Computed values

- AgIn2 in I4/mcm: DFT-PBE crystal density 7.465 g cm⁻³, average nearest-neighbor distance ⟨d$_{NN}$⟩ 2.796 Å, a 7.431 Å, lattice parameter c 5.438 Å, minimum pair distance r$_{min}$ around Ag sites 2.719 Å [observed: a = 6.883, c = 5.615 Å (CuAl2 type)]
- tetragonal Mn$_8$Fe$_5$Ni$_3$ in P4/mmm, no. 123: DFT-PBE mean atomic volume 11.7 Å^3/atom
- trigonal PdAuSn$_2$ in P$\bar{3}$m1, no. 164, -1.5% uniaxial strain along [0001]: DFT-PBE a 4.262 Å, lattice parameter c 5.593 Å, crystal density 10.21 g cm⁻³, average nearest-neighbor distance ⟨d$_{NN}$⟩ 2.789 Å, min. Pd–1NN distance 2.786 Å, largest Pd–ligand distance in the first coordination shell 2.797 Å
- tetragonal Ti$_2$Mo$_2$CN in I$\bar{4}$m2, no. 119, -1.2% biaxial strain in the (100) plane: DFT-r2SCAN mean atomic volume 12.5 Å^3/atom
- SC16 GaAs: GFN1-xTB (tight binding) Voigt–Reuss–Hill shear modulus 33.12 GPa, Young's modulus (Voigt–Reuss–Hill average) 82.40 GPa, elastic stiffness coefficient c$_{11}$ 99.05 GPa, elastic stiffness coefficient c$_{12}$ 30.98 GPa, elastic stiffness coefficient c$_{44}$ 32.52 GPa, Poisson's ratio (Voigt–Reuss–Hill average) 0.244 [observed: GaAs (F-43m): shear modulus 46.6 GPa, Young's modulus 119 GPa (single crystal), Poisson's ratio 0.23]
- tetragonal BaCaVO$_4$ in I4mm, no. 107: DFT-PBE (remark: doubtful: it includes the strain energy of another functional's geometry) formation enthalpy -2.62 eV per atom
- rhombohedral ZrRuN$_2$ in R$\bar{3}$m, no. 166, -3% uniaxial strain along [11-20]: SevenNet-0+D3(BJ) (machine-learned potential) (remark: without LO-TO splitting) highest optical phonon frequency at Γ 433 cm⁻¹
- CaTaNbO6 in F-43m: MACE-MPA-0+D3(BJ) (machine-learned potential) mean atomic volume 13.9 Å^3/atom